{"compound": "K2NiF4-type Sr₂TiO₄", "method": "HSE06", "calculated energy band gap [eV]": 3.5, "experiment": "band gap 3.52 eV (powder, 295 K, diffuse reflectance)"}
{"compound": "B1 HfN", "system": "-3.6% biaxial strain in the (110) plane", "method": "PBEsol", "intrinsic resistivity at 300 K [μΩ·cm]": 10, "experiment": "unstrained HfN (Fm-3m): resistivity 33 μΩ cm (295 K, handbook value)"}